DFT results

formula  space group  case  method  remark  intrinsic resistivity at 300 K [micro-ohm cm]  lab value
tetragonal CaRu$_2$Sb$_2$  I4/mmm, No. 139  using the LaRu$_2$Sb$_2$ cell parameters  DFT (r2SCAN)  -  23.5  -
orthorhombic RhTa$_5$  Cmmm, No. 65  -  DFT (r2SCAN)  -  17.6  -
tetragonal Hf$_2$N$_3$Zr$_2$  I4/mmm, No. 139  using the Hf$_2$Nb$_2$N$_3$ cell parameters  DFT-PBEsol  -  27.5  -
hexagonal AgInNi$_2$  P6$_3$/mmc, No. 194  -  DFT (r2SCAN)  doubtful  12.4  -
tetragonal AlTaZn  P4/nmm, No. 129  using the TaAuAl cell parameters  DFT-PBEsol  -  25.5  -
tetragonal titanium arsenide  P4/nmm, No. 129  -  DFT-PBEsol  -  24.8  TiAs (P63/mmc): resistivity 430 μΩ cm (powder, 300 K, four-lead)
TiNi2Ge  P63/mmc  on the lattice of ZrNi2Ge  DFT-PBEsol  -  52.8  -
tetragonal yttrium nickel borocarbide  I4/mmm, No. 139  (100) plane strained biaxially by -1.2%  DFT-PBEsol  -  24.7  unstrained YNi2B2C (I4/mmm): resistivity 36 μΩ cm (single crystal, 300 K)
Pt2Al  Fm-3m  -  DFT (r2SCAN)  -  3.0  -
tetragonal CuIr$_5$  P4/mmm, No. 123  -  DFT-PBEsol  -  8.0  -
CaCo2Ge2  I4/mmm  -  DFT-PBEsol  -  13.8  -
tetragonal Ag$_3$Au  I4/mmm, No. 139  -  DFT-PBEsol  -  2.2  -
orthorhombic AgCuY  Cmcm, No. 63  -  DFT-PBEsol  -  20.1  -
tetragonal Ni$_2$Si$_2$Ta  I4/mmm, No. 139  -  DFT (r2SCAN)  -  25.5  -
tetragonal Al$_2$BaIrRh  I-4m2, No. 119  using the BaRhIrSn$_2$ cell parameters  DFT-PBEsol  -  48.0  -
tetragonal AgCu$_2$Pt  I-4m2, No. 119  -  DFT (r2SCAN)  -  3.5  -